Q: What does r2SCAN meta-GGA give for UBC (uranium borocarbide) (P212121)?
A: The highest magnetic moment on any atom is 1.70 μ_B, the magnetisation μ0M is 0.00 T and the abs(P(EF)) is 0.00 %.

Task: estimate the RPBE result for the (101) surface of NiPt3Zn4 (I4/mmm) (remark: on the NiPtZn2 side of (101), next to Ni and Pt).
Answer: E_ads(dissociated H2, adjacent fragments, RPBE) -0.62 eV

Q: What does r2SCAN+rVV10 give for CsCuSnO3 (C2/c)?
A: The bulk modulus B is 33 GPa.

Q: What does r2SCAN+rVV10 give for CrGeTe3 (R-3)?
A: The magnetic moment is 0.60 μB/atom.
In the lab, it shows a saturation moment per atom of 0.6 μB (layered van der Waals honeycomb, single crystal, 2 K, isothermal magnetization).

Task: estimate the r2SCAN meta-GGA result for Li10Mg3Zn7N10 (Pmn21).
Answer: theoretical density 4.19 g/cm3, energy relative to competing phases 1 meV per atom and cohesive energy Ec 3.14 eV per atom

Task: estimate the r2SCAN meta-GGA result for YHO (yttrium hydride oxide) (Pnma).
Answer: formation energy per atom -2.50 eV per atom

Task: estimate the r2SCAN meta-GGA result for Cu3Nb4O12 (Im-3) (remark: the magnetic order is undecided).
Answer: magnetic moment 0.05 μB/atom

Q: What does r2SCAN+U give for MgNi2O4 (Imma) (element: O, face: (1 0 1))?
A: The energy to create one oxygen vacancy on a crystal facet is 1.50 eV.

Q: What does r2SCAN meta-GGA give for Pt7Ge (I-42m)?
A: The mean atomic volume is 15.3 Å3/atom.

Q: What does r2SCAN+rVV10 give for PbGaF7 (C2/m)?
A: The conduction-band effective mass is 0.62 m_e.

Task: estimate the r2SCAN meta-GGA result for Sr3Nb6Cl2F18 (P-3m1).
Answer: magnetic moment 0.00 μB/atom

Task: estimate the r2SCAN meta-GGA result for the (100) surface of La2TiVO6 (P21/c).
Answer: surface energy σ 1.39 J/m^2

Task: estimate the r2SCAN meta-GGA result for Gd15MnO24 (C2).
Answer: formation energy per atom -3.58 eV per atom

Task: estimate the learned potential, on a structure that it relaxed and DFT didn't result for the (10-10) surface plane of millerite (nickel(II) sulfide) (slab: large).
Answer: ΔE_H* (MLFF energy and relaxation, not DFT-relaxed) -0.55 eV, ΔE_S* (MLFF energy and relaxation, not DFT-relaxed) 0.23 eV and ΔΔE_ads(H − S) with both relaxation and energies from a machine-learning interatomic potential and no DFT relaxation -0.77 eV

Q: What does r2SCAN meta-GGA give for W3TeS5 (Pnma)?
A: The formation energy of the most stable exchange antisite pair is 8.78 eV.

Task: estimate the r2SCAN meta-GGA result for CaTi4Sn3O12 (Pmmn).
Answer: mean atomic volume 13.8 Å3/atom

Task: estimate the r2SCAN meta-GGA result for Pt3InSn5 (C2/c).
Answer: shear modulus G 34 GPa and Young's modulus 93 GPa

Task: estimate the r2SCAN meta-GGA result for a (0001)-oriented Hf4Hg3TlN2 surface (P-3m1).
Answer: WF 4.50 eV

Q: What does r2SCAN meta-GGA give for a (110)-oriented LiGa4Al12As16 surface (I-43m) (remark: on the AlAs side of (110), with the saddle 0.36 eV below the gas)?
A: The NH3 dissociation barrier starting from the gas-phase molecule at the r2SCAN level is 0.00 eV.

Q: What does r2SCAN meta-GGA give for a (010)-oriented MgZnSiO4 surface (Pnma)?
A: The surface energy σ is 1.19 J/m^2.

Task: estimate the HSE06 hybrid DFT result for CsTaTeO6 (Imma).
Answer: magnetic moment 0.00 μB/atom

Q: What does r2SCAN+D4 give for Cu3OCl (Cmme)?
A: The magnetic moment is 0.00 μB/atom.

Q: What does r2SCAN meta-GGA give for Li2CuPS4 (I-4)?
A: The magnetic moment is 0.00 μB/atom.

Q: What does r2SCAN meta-GGA give for the (001) surface of Ti4N5 (P-1)?
A: The surface energy σ is 1.29 J/m^2.